[DFT-PBE] orthorhombic intermetallic PtCu (No. 65), under 12 GPa: volume = 13.5 Å³/atom
[DFT-r2SCAN] cubic silver tantalate (No. 221): volume = 12.4 Å³/atom; vs lab value: AgTaO3 (R3c): volume = 12.10 Å³/atom (diffraction)